DFT results

With PBE+D3(BJ), we obtain for ZrS$_2$ (zirconium disulphide) [P$\bar{3}$m1] (-2.25% biaxial strain in the (0001) plane) an out-of-plane strain ε$_⊥$ for the (0001) orientation of 0.806 %. With r²SCAN, we obtain for TaVMoC$_2$ [R3m] (+3% uniaxial strain along [1-100]) a unit cell dimension a of 3.113 Å, a unit-cell parameter c of 21.17 Å, a theoretical density of 10.03 g/cm^3, an average nearest-neighbor distance of 2.115 Å, a shortest V–neighbor distance in the first coordination shell of 2.133 Å and a maximum distance from V to its first-shell neighbors of 2.177 Å. Calculations on 3C-SiC [F-43m] (+2% uniaxial strain along [110]) with PBEsol yield an average volume per atom of 10.5 Å³ per atom. When unstrained SiC (F-43m) is measured, the volume is 10.35 Å³/atom (diffraction). With PBEsol, we obtain for GeSi$_2$N$_4$ [R3m] a unit cell dimension a of 5.580 Å, a unit-cell parameter c of 13.74 Å, a theoretical density of 4.969 g/cm^3 and an average nearest-neighbor distance of 1.846 Å. Calculations on HgMnTe2 [P-4m2] (-1.5% biaxial strain in the (001) plane) with MACE-MPA-0 (machine-learned potential) yield an average volume per atom of 34.4 Å³ per atom. Calculations on ordered In$_{0.5}$Al$_{0.5}$P [Pmn2$_1$] with HSE06 yield a calculated E$_g$ (direct) of 2.270 eV. In experiments on In0.5Al0.5P (alloy, F-43m), the smallest direct gap is 2.69 eV (film, 5 K). With r²SCAN, we obtain for a 2D sheet of TiOCl (titanium(III) oxide chloride) (on the lattice of VOCl) a density of states within about 0.2 eV of the Fermi energy of 0.739 states/eV per atom. With TASK, we obtain for wurtzite BAs [P63mc] (+1% biaxial strain in the (0001) plane) a calculated E$_{gap}$ of 1.55 eV. Experimentally, unstrained BAs (F-43m) has a band gap of 1.8 eV (approximate value). With PBEsol, we obtain for GdGa$_2$AlO$_6$ [R3] a largest on-site spin moment of 6.780 μ_B. Calculations on a sheet of SnO with GLLB-SC yield an electron effective mass m* of 0.52 mₑ. With HSE06+D3(BJ), we obtain for Al$_3$PAs$_2$ [P3m1] a calculated E$_g$ (direct) of 2.863 eV. With PBEsol, we obtain for K2AuAs [Cmcm] (+2% biaxial strain in the (001) plane, other dimensions held) (remark: without LO-TO splitting) a maximum zone-center phonon frequency (no LO-TO splitting) of 209 cm⁻¹. Calculations on a 2D sheet of WSTe with PBE (remark: doubtful) yield an electron affinity χ of 3.06 eV. With HSE06@PBE, we obtain for In3GaSe3S [P3m1] (-0.8% biaxial strain in the (0001) plane) a calculated E$_{gap}$ of 1.22 eV. Calculations on beta-quartz silicon(IV) oxide (+3% biaxial strain in the (0001) plane) with non-SCC DFTB (tight binding) yield an energy relative to the unstrained structure of 10.02 meV/atom and a half-trace of the in-plane stress tensor (compression negative) of 4.130 GPa. Calculations on BaSrHf2O6 [P4/mmm] (+1.5% shear strain between [110] and [001]) with r²SCAN yield an energy relative to the unstrained structure of 0.928 meV/atom and a shear stress σ$_s$ of 1.411 GPa. Calculations on Sr2HfZrO6 [Pmma] with PBE0@PBE yield a calculated E$_{gap}$ of 6.31 eV. Calculations on ordered Al$_{0.5}$Ga$_{0.5}$As$_{0.5}$P$_{0.5}$ [Pmm2] with BLYP yield an electron effective mass m* of 0.35 mₑ. Calculations on Hf3NbO8 [I-42m] (-1% uniaxial strain along [001]) with PBE yield an average volume per atom of 11.1 Å³ per atom. With PET-OMat-S (machine-learned potential), we obtain for Pb$_3$SnRu$_2$O$_9$ [P4/mmm] (+3% biaxial strain in the (001) plane) an energy relative to the unstrained structure of 15.92 meV/atom and a half-trace of the in-plane stress tensor (compression negative) of 6.142 GPa. With r2SCAN+rVV10, we obtain for ordered Hf$_{1.5}$Ti$_{1.5}$C$_2$ [P3m1] (remark: doubtful: it includes the strain energy of another functional's geometry) an E$_f$ of -0.85 eV/atom. Calculations on Hf$_6$CN$_5$ [C2/m] (+0.8% uniaxial strain along [100]) with PET-OMAD-S (machine-learned potential) yield an energy relative to the unstrained structure of 1.106 meV/atom and a uniaxial normal stress (compression negative) of 3.794 GPa. Calculations on graphite (C) [P63/mmc] with rVV10 yield a unit cell dimension a of 2.470 Å, a unit-cell parameter c of 6.764 Å, a theoretical density of 2.232 g/cm^3, an average nearest-neighbor distance of 1.426 Å, a shortest C–neighbor distance in the first coordination shell of 1.426 Å and a maximum distance from C to its first-shell neighbors of 1.426 Å. In experiments on it, a = 2.461, c = 6.697 Å (graphite) and the density is 3.51 g/cm³ (lonsdaleite (hexagonal diamond), calculated density). Calculations on NbAs (niobium monoarsenide) [Fm$\bar{3}$m] with PET-OMat-S (machine-learned potential) yield an E$_f$ of -0.21 eV/atom. Calculations on ordered Ge$_{0.625}$Si$_{0.375}$ [P3m1] (+1% uniaxial strain along [11-20], other dimensions held) with HSE06 yield a calculated E$_{gap}$ of 0.77 eV. With PBE0@PBE, we obtain for ordered Cd$_{0.5}$Zn$_{0.5}$S [P3m1] (-2.4% biaxial strain in the (10-10) plane) a calculated E$_g$ (direct) of 2.940 eV. With PET-MAD-S 1.6 (machine-learned potential), we obtain for ZrAl [P4/mmm] an average volume per atom of 19.2 Å³ per atom. Calculations on a 2D sheet of TeI (tellurium(I) iodide) (-0.75% biaxial strain in its plane) with PBEsol yield a directionally averaged hole effective mass (harmonic mean) of 1.065 mₑ, an energy relative to the unstrained structure of 0.505 meV/atom and a mean normal membrane stress (tension positive) of -0.194 N/m. Calculations on Rh$_3$Al [P$\bar{6}$m2] with LAK yield a density of states within about 0.2 eV of the Fermi energy of 1.117 states/eV per atom and a Fermi velocity averaged over the Fermi surface of 3.166 10⁵ m/s. With r²SCAN, we obtain for PaIr3 [Pm-3m] (-1.2% biaxial strain in the (001) plane) a theoretical density of 20.27 g/cm^3, an average nearest-neighbor distance of 2.839 Å, a shortest Pa–neighbor distance in the first coordination shell of 2.839 Å, a maximum distance from Pa to its first-shell neighbors of 2.871 Å and an out-of-plane strain ε$_⊥$ for the (001) orientation of 1.050 %. With PET-OMat-S (machine-learned potential), we obtain for TaNbCN [R3m] (-1% biaxial strain in the (10-10) plane) an energy relative to the unstrained structure of 3.631 meV/atom and a half-trace of the in-plane stress tensor (compression negative) of -5.263 GPa. With PBE, we obtain for ZrMnC [I$\bar{4}$m2] a density of states within about 0.2 eV of the Fermi energy of 0.820 states/eV per atom, a spin polarization near the Fermi level of 1.33 % and a largest on-site spin moment of 2.373 μ_B.